monoclinic Na2ZnSiO4 (sodium zinc orthosilicate) (space group Pc, No. 7) by DFT-HSE06 => computed electronic band gap 5.06 eV
trigonal Rb2Al2Sb2O7 (space group P-3m1, No. 164) by r2SCAN+rVV10 => average volume per atom 17.7 A^3/atom
rhombohedral GaNbO3 (space group R-3, No. 148) by r2SCAN+rVV10 => computed electronic band gap 1.15 eV
ZrMoN (space group P4/nmm) by r2SCAN, quasi-harmonic to first order => thermal expansion coefficient along the c axis at 300 K calculated with r2SCAN 4.1 ppm/K
tetragonal Ba2CuScO4 (space group P4/mmm, No. 123), face: (0 0 1) by DFT-r2SCAN => surface energy of the most stable (001) termination 0.92 J/m2, WF of the (001) termination with the lowest surface energy 4.06 eV
ErTaO4 (space group C2/c) by DFT-r2SCAN => average volume per atom 12.0 A^3/atom [observed: ErTaO4 (P2/c): volume 12.17 Å³/atom (diffraction)]
Sc4TiCo5 (space group P4/mmm) by DFT-r2SCAN => shear modulus of elasticity 71 GPa, tensile modulus 175 GPa
BaZn(CO3)2 (space group R3) by DFT-r2SCAN => computed electronic band gap 4.36 eV
triclinic Lu2V2O7 (space group P-1, No. 2) by r2SCAN+U => mass per unit volume 6.10 g/cm³, formation energy with respect to competing phases 58 meV/atom
monoclinic Li60Ta11VO60 (space group C2/m, No. 12) by DFT-r2SCAN => mass per unit volume 4.47 g/cm³, formation energy with respect to competing phases 13 meV/atom, cohesive energy per atom 5.20 eV atom⁻¹
tetragonal CaZnSe2 (space group P-4m2, No. 115) by r2SCAN+rVV10 => magnetization M 0.00 Bohr magnetons per atom
Li4Sn3S8 (space group R-3m) by DFT-HSE06 => computed electronic band gap 1.91 eV
ZnBeO2 (space group I-42d) by HSE06 (on a learned potential's structures, which DFT didn't relax again where its forces were small, with any size correction from that potential's own relaxations, and in HSE06's lattice) => HSE06 diffusion barrier for interstitial hydrogen along the most favourable path 0.252 eV
In5P3Te3 (space group Pc) by r2SCAN+rVV10 => mass per unit volume 5.32 g/cm³, formation energy with respect to competing phases 12 meV/atom, cohesive energy per atom 3.22 eV atom⁻¹
monoclinic Cu16Hg7RuSi8Te24S8(100) (space group Cm, No. 8) by r2SCAN+rVV10 => surface energy γ 0.52 J/m2
beta-TaON (space group P21/c) by DD-RSH-CAM with spin-orbit coupling => computed excess of the smallest direct bandgap over the fundamental bandgap at the DD-RSH-CAM level 0.20 eV
triclinic In5SnSb3Te (space group P1, No. 1) by r2SCAN+rVV10 => magnetization M 0.00 Bohr magnetons per atom
monoclinic BaZr5O11 (space group P21/c, No. 14) by a learned potential, harmonic, on a structure that the potential relaxed and DFT didn't => frequency of the softest zone-centre optic mode with a machine-learning interatomic potential (negative when imaginary) 50 cm-1, maximum phonon frequency at Γ from a machine-learned interatomic potential (no NAC) 813 cm-1, lowest phonon frequency at cell-doubling wavevectors from a machine-learning potential (negative if imaginary) 34 cm-1, most negative phonon frequency (MLIP, 0 if no imaginary modes) 0 cm-1, MLIP maximum phonon frequency 856 cm-1, average vibrational frequency calculated with a machine-learned force field 351 cm-1
Ag2HgSiSe3S (space group Pmn21), (010) surface by r2SCAN+rVV10 => surface energy γ 0.27 J/m2
monoclinic Mg16Sn16SbP31 (space group C2, No. 5) by r2SCANh => magnetization M 0.00 Bohr magnetons per atom
triclinic Na4TeO5 (space group P-1, No. 2) by r2SCAN+rVV10 => E_f -1.77 eV atom⁻¹
cubic BiPtTe (space group P213, No. 198) by DFT-r2SCAN => average volume per atom 25.3 A^3/atom
Li5Cu2Si2 (space group P-3m1) by DFT-r2SCAN => compression modulus 48 GPa
orthorhombic ZnAlAsSe (space group Pmm2, No. 25) by DFT-HSE06 => computed lowest direct bandgap 1.85 eV, computed SOC-corrected band gap 1.81 eV, mass per unit volume 4.43 g/cm³, formation energy with respect to competing phases 48 meV/atom
Ag16GaAl15Te8Se24 (space group P1) by HSEsol => computed electronic band gap 2.05 eV
NiCu3 (space group Pm-3m), (111) surface by DFT-r2SCAN (remark: on (111), nearest to Ni) => Ea(H2O* dissociation, r2SCAN) 0.92 eV, r2SCAN activation energy for H2O dissociation from the gas phase 0.48 eV, EFS(H2O dissociation, adjacent fragments, r²SCAN) -0.57 eV, H2O dissociation TS energy (r2SCAN) 0.478 eV
orthorhombic CaPdIn2(170) (space group Cmcm, No. 63) by DFT-r2SCAN => surface energy γ 0.83 J/m2
tetragonal Sc3Ge2 (space group P4/mbm, No. 127) by DFT-r2SCAN => mass per unit volume 4.64 g/cm³, formation energy with respect to competing phases 84 meV/atom, cohesive energy per atom 4.80 eV atom⁻¹, DOS at EF 0.85 per eV per atom
monoclinic Ta2PdS6(20-1) (space group C2/m, No. 12) by optB86b-vdW => workfunction 5.73 eV
hexagonal BaCa2In6O12 (space group P-6, No. 174) by DFT-r2SCAN => average volume per atom 13.2 A^3/atom
güggenite (Cu2MgO3) by DFT-r2SCAN => mass per unit volume 5.54 g/cm³, formation energy with respect to competing phases 35 meV/atom, cohesive energy per atom 4.47 eV atom⁻¹
cubic Y4RuIn (space group F-43m, No. 216) by DFT-r2SCAN => magnetization M 0.00 Bohr magnetons per atom